Computed values

## D022 TaAl3 (space group I4/mmm), -1% uniaxial strain along [110]
r²SCAN results
volume per atom: 16 Å³ per atom
experiment: unstrained TaAl3 (I4/mmm): volume = 15.75 Å³/atom (293 K, diffraction)